Calculated properties

Q: What does PBE give for Ge3Si5 (space group P3m1, #156)?
A: The cell parameter a is 3.926 Å, the unit-cell parameter c is 12.98 Å, the density is 3.435 g/cm^3 and the mean nearest-neighbour distance is 2.405 Å.

Task: estimate the PBEsol result for V2SnGeH2 (space group Pmm2).
Answer: N(E) within ~0.2 eV of EF 0.510 states/eV per atom

Q: What does PBEsol give for zinc-blende GaSb?
A: The modulus of rigidity (Hill average) is 30.92 GPa, the Young's modulus (Voigt–Reuss–Hill average) is 77.65 GPa, the C11 is 82.09 GPa, the C12 is 38.33 GPa, the C44 is 38.99 GPa and the Poisson's ratio νH in the Hill approximation is 0.256.
When it is measured, the shear modulus is 34.2 GPa (isotropic average of measured elastic constants), the Young's modulus is 76 GPa (sphalerite), the C11 is 89.7 GPa (single crystal, 298 K, adiabatic), the C12 is 40.33 GPa (298 K, ultrasonic wave velocities), the C44 is 43.3 GPa (cubic, 298 K) and the Poisson's ratio is 0.248 (isotropic average of measured elastic constants).

Q: What does PBEsol give for CdZnSe2 (space group P3m1) (+0.5% uniaxial strain along [0001])?
A: The V/N is 25.2 Å^3/atom.

Q: What does PW91 give for PdNiAuAg (space group Cm, #8)?
A: The calculated electronic band gap is 0.00 eV.

Q: What does PBEsol give for tetragonal BaTiO3 (at a pressure of 8 GPa) (remark: doubtful)?
A: The lowest optical phonon frequency at Γ (imaginary shown as negative) is 16.94 cm^-1.

Task: estimate the EAM (force field) result for Fe2CoNi (space group Pmmm, #47) (+0.5% uniaxial deformation along [010]).
Answer: V/N 11.4 Å^3/atom

Q: What does PBEsol give for Ag2SnBr6 (space group Fm-3m, #225)?
A: The hole conductivity effective mass (directional harmonic mean) is 0.970 mₑ.

Task: estimate the LDA result for Na2TaNbO6 (space group P4/mmm) (+3.6% uniaxial strain along [110]).
Answer: cell parameter a 3.949 Å, unit-cell parameter c 7.811 Å, density 5.677 g/cm^3, mean nearest-neighbour distance 2.114 Å, shortest O–neighbor distance in the first coordination shell 1.951 Å and maximum distance from O to its first-shell neighbors 1.975 Å

Q: What does PET-OMat-S (machine-learned potential) give for SnZnSeTe (space group Pm) (-2% biaxial strain in the (001) plane)?
A: The E_strained − E_unstrained is 4.067 meV atom⁻¹ and the mean in-plane stress σ∥ (positive = tensile) is -1.097 GPa.

Q: What does PBE give for Si6CGe5 (space group P3m1, #156) (+1.6% equibiaxial strain in (0001))?
A: The N(E) within ~0.4 eV of EF is 0.081 states/eV per atom, the E_strained − E_unstrained is 5.571 meV atom⁻¹ and the mean in-plane stress σ∥ (positive = tensile) is 2.786 GPa.

Q: What does PBEsol give for BiVO4 (space group P4/nbm, #125) (-2% equibiaxial strain in (001))?
A: The V/N is 12.2 Å^3/atom.
As measured, unstrained BiVO4 (Pbcn) has a volume of 13.51 Å³/atom (diffraction).

Task: estimate the revPBE result for Y3In2GaN6 (space group P4mm, #99) (remark: doubtful: it includes the strain energy of another functional's geometry).
Answer: heat of formation -0.57 eV atom⁻¹

Q: What does EAM (force field) give for AgCu4 (space group C2/m) (+2% biaxial strain in the (100) plane)?
A: The V/N is 13.1 Å^3/atom.

Task: estimate the HSEsol result for LiScF4 (space group R-3m) (+4.5% shear strain between [0001] and [1-100]).
Answer: calculated electronic band gap 8.21 eV

Q: What does HSE06 give for Cu4In3GaO8 (space group P2/m, #10)?
A: The calculated minimum vertical band gap is 1.886 eV.

Task: estimate the r2SCAN result for HfTiN (space group Cmmm, #65) (-1% uniaxial deformation along [100]).
Answer: N(E) within ~0.2 eV of EF 0.426 states/eV per atom, E_strained − E_unstrained 1.511 meV atom⁻¹ and uniaxial stress (+ tensile, − compressive) -3.479 GPa

Task: estimate the LDA result for Bi2Zn (space group I4/mmm, #139).
Answer: N(E) within ~0.2 eV of EF 0.564 states/eV per atom

Q: What does PBE give for CsLiCrO4 (space group F-43m, #216) (-3% equibiaxial strain in (111)) (remark: without LO-TO splitting)?
A: The maximum zone-center phonon frequency (no LO-TO splitting) is 941 cm^-1.

Q: What does PBEsol give for L12 Au3Ni (at a pressure of 6 GPa)?
A: The ⟨vF⟩ is 5.044 10⁵ m/s.

Task: estimate the WC result for a nanosheet of ScSbSeTe2.
Answer: heat of formation -0.71 eV atom⁻¹

Task: estimate the rVV10 result for In2TeO3 (space group Pma2, #28).
Answer: density 5.162 g/cm^3, mean nearest-neighbour distance 2.106 Å, cell parameter a 10.97 Å, b-axis lattice constant 6.503 Å, unit-cell parameter c 3.655 Å and avg. 1NN shell distance (In site) 2.453 Å

Q: What does PBE give for KNaPt4Se3S3 (space group Cm, #8) (+0.8% equibiaxial strain in (001))?
A: The V/N is 24.4 Å^3/atom.

Q: What does r2SCAN give for Hf4CN3 (space group C2/m) (C2/m order with 46% unlike pairs)?
A: The cell parameter a is 10.18 Å, the b-axis lattice constant is 4.534 Å, the unit-cell parameter c is 9.092 Å, the density is 13.59 g/cm^3, the mean nearest-neighbour distance is 2.248 Å and the β (conventional cell) is 116.6 deg.

Task: estimate the r2SCAN result for Ni6Al2BiSb (space group Pmm2).
Answer: N(E) within ~0.2 eV of EF 0.513 states/eV per atom

Q: What does HSE06@PBE give for rhombohedral LaAlO3 (+3% equibiaxial strain in (11-20))?
A: The calculated minimum vertical band gap is 5.152 eV.
As measured, unstrained LaAlO3 (perovskite, R-3c) has a band gap of 5.6 eV.

Q: What does PBE give for colquiriite LiCaAlF6?
A: The V/N is 12.1 Å^3/atom.
As measured, it has a volume of 11.63 Å³/atom (diffraction).

Task: estimate the PBE result for face-centered cubic W.
Answer: V/N 16.5 Å^3/atom
As measured, W (Im-3m) has a volume of 15.85 Å³/atom (diffraction).

Task: estimate the PBEsol result for InCuOTe (space group Pmm2, #25) (at a pressure of 1 GPa).
Answer: cell parameter a 3.813 Å, b-axis lattice constant 3.992 Å, unit-cell parameter c 5.281 Å, density 6.650 g/cm^3, mean nearest-neighbour distance 2.226 Å and shortest Te–neighbor distance in the first coordination shell 2.522 Å

Task: estimate the PBEsol result for a nanosheet of SnGeS4.
Answer: cell parameter a 3.518 Å, b-axis lattice constant 6.113 Å, mean nearest-neighbour distance 2.447 Å and thickness d from the bottommost to the topmost atom 2.901 Å

Q: What does PBE0@PBE give for wurtzite AlN (space group P63mc, #186)?
A: The calculated minimum vertical band gap is 6.187 eV.
Experiment gives it a band gap of 6.28 eV (wurtzite, 300 K).

Q: What does MACE-MPA-0 (machine-learned potential) give for TiTa8AlC6 (space group P-6m2)?
A: The heat of formation is -0.58 eV atom⁻¹.